First-principles data

Q: What does N12 give for Ti2BrCl3I2 (Pm, #6) (remark: doubtful: so small a gap may close between the k-points)?
A: The theoretical energy gap is 0.02 eV.

Task: estimate the PBEsol result for a Vac_Na[0] center in NaHF2 (Pnnm, #58) (32-atom supercell, referenced to the pure elements).
Answer: E_form 7.10 eV

Task: estimate the HSE06 result for the (10-11) facet of 4H-Ag (P63/mmc, #194) (slab thickness = 4.2 Å).
Answer: theoretical energy gap 0.00 eV
Measurements on bulk Ag (Fm-3m) find a band gap of 0 eV (a metal, no gap).

Q: What does rev-vdW-DF2 give for PdSiS3 (C2/m)?
A: The photon energy at which the absorption coefficient reaches 10 μm⁻¹ is 1.826 eV, the R at 589 nm is 31.81 %, the refractive index n (λ = 589 nm) is 3.429, the extinction coefficient at 589 nm is 0.708, the refractive index n (λ = 193 nm) is 2.121 and the extinction coefficient at 193 nm is 1.661.

Task: estimate the HSE06 result for TiCu3LiTe4 (P-43m, #215).
Answer: theoretical width of the largest electronic gap close to EF 1.785 eV and theoretical ε(lowest unoccupied) − ε(highest occupied) 1.785 eV
Experimentally, it has a band gap of 1.34 eV (powder, diffuse reflectance).

Task: estimate the PBEsol result for an Au_Ga center in rock salt GaTe (1 out of 16) (remark: doubtful).
Answer: substitution energy 0.17 eV

Q: What does PET-MAD-S 1.6 (machine-learned potential) give for Mo4W2Ta (I4mm, #107)?
A: The volume per atom is 16.1 Å3/atom.

Task: estimate the r2SCAN result for a Ga_Sb[0] center (site 2 of 7) in AlGa6Sb7 (P1, #1) (28-atom supercell, referenced to the pure elements).
Answer: E_form 1.51 eV

Q: What does HSE06 give for GaAl2WHf2 (C2/m, #12)?
A: The K0 is 155 GPa.

Task: estimate the HSE03 result for a sheet of ZrGeSSe3 (Cmc21) (2 layers).
Answer: theoretical minimum vertical band gap 1.457 eV

Task: estimate the r2SCAN result for BiYO4 (P2/c, #13).
Answer: closest atom–atom distance 2.028 Å

Task: estimate the PBEsol result for the (100) facet of AlMn (Pmma, #51) (slab thickness = 8.5 Å).
Answer: electronic density of states near the Fermi level (within about 0.2 eV) 0.788 states/eV per atom, spin polarization around the Fermi energy -38.96 % and largest on-site spin moment 2.716 Bohr magnetons